{"compound": "H3Cu2O3Cl", "space_group": "R-3m", "method": "r²SCAN", "volume [Å³ per atom]": 10.5, "experimental value": "volume 10.50 Å³/atom (diffraction)"}